DFT results

crystal	symmetry	case	functional	remark	result	expt.
CsCu	Pm3̄m	-	r2SCAN meta-GGA	-	volume 39.9 Å³/atom	-
Hg₂InAlI₄	P1	+0.75% biaxial strain in the (001) plane	DFT (PBEsol)	without LO-TO splitting	top optical phonon 333 cm-1	-
CaPt2Ge2	I4/mmm	-	MACE-MPA-0 (machine-learned potential)	-	volume 19.3 Å³/atom	-
Ti3Ru3IrRh2Al3	Imm2	-	BEEF-vdW	-	volume 14.2 Å³/atom	-
Au2C	P63/mmc	-	r2SCAN meta-GGA	-	energy of formation 1.42 eV/atom	-
KHBr2	R-3m	-	TPSSh	-	calculated band gap 5.60 eV	-
TaSi₅C₄Ge₂	P3m1	-	SevenNet-0 (machine-learned potential)	-	energy of formation 0.10 eV/atom	-
In₃Al₃N₂Sb₄	P3m1	-	HSE06 hybrid DFT	-	volume 25.0 Å³/atom	-
Ag2SbGaO4	P-3m1	-	r2SCAN meta-GGA	without LO-TO splitting	top optical phonon 644 cm-1	-
L10 NbIr	-	-0.8% biaxial strain in the (110) plane	r2SCAN meta-GGA	-	lattice constant a 2.866 Å; lattice constant c 3.840 Å; density 15.01 g/cm³; mean distance to the nearest neighbour 2.778 Å; shortest distance from Nb to its first shell of neighbours 2.778 Å; longest distance from Nb to its first shell of neighbours 2.866 Å	unstrained NbIr (L1_0, P4/mmm): density = 15.2 g/cm³; unstrained NbIr (P4/mmm): a = 2.848, c = 3.863 Å (diffraction)
CaAc₂O₄	I4/mmm	-	DFT (PBEsol)	-	lowest optical phonon at the zone centre (negative if imaginary) -125.4 cm⁻¹	-
MnPt	Pmma	-	DFT-LDA	doubtful: it includes the strain energy of another functional's geometry	energy of formation 0.01 eV/atom	-